Computed values

Crystal  Space group  Case  Functional  Remark  Result  lab value
NaKTe  P-62m  -  N12  -  atomic volume 36.3 A^3/atom  NaKTe (Pnma): volume = 33.78 Å³/atom (diffraction)
Sr2K2NiO2Te2  I4/mmm  -  PBEsol  not the ground state  formation energy per atom -1.25 eV/atom  -
V2PtSi2  Immm, #71  -  HSE06  -  atomic volume 13.6 A^3/atom  -
CuGaSn2O6  R3, #146  -  r2SCAN  -  atomic volume 11.3 A^3/atom  -
TiTeSe4  C2/m, #12  -  optB88-vdW  -  formation energy per atom -0.55 eV/atom  -
vanadium diselenide (VSe2)  P63mc, #186  -  r²SCAN+D3(BJ)  -  net spin moment 0.36 Bohr magnetons per atom  -
Cs2MoF5  P4/mmm  +1.5% biaxial strain in the (001) plane  r²SCANh  not the ground state  net spin moment 0.38 Bohr magnetons per atom  -
Cs2Rb2AuIBr2  Cmmm  -  r²SCAN+D3(BJ)  -  orientationally averaged electronic relative permittivity εr,∞ 2.793; isotropically averaged refractive index n(λ → ∞) 1.671  -
Hf2Ta3NbC6  P-3m1  -  HISS+SOC  -  density of states within about 0.4 eV of the Fermi energy 0.225 states/eV per atom  -
Hf3BN  R3m  -  r2SCAN  -  atomic volume 15.1 A^3/atom  -
Ge2CN4  Aea2, #41  in the Si2CN4 lattice  PBEsol  without LO-TO splitting  top zone-centre optical mode 2225 cm-1  -
ordered Sn0.5Ge1.5C  P3m1, #156  P = 2.5 GPa  PET-MAD-S 1.6 (machine-learned potential)  -  atomic volume 16.4 A^3/atom  -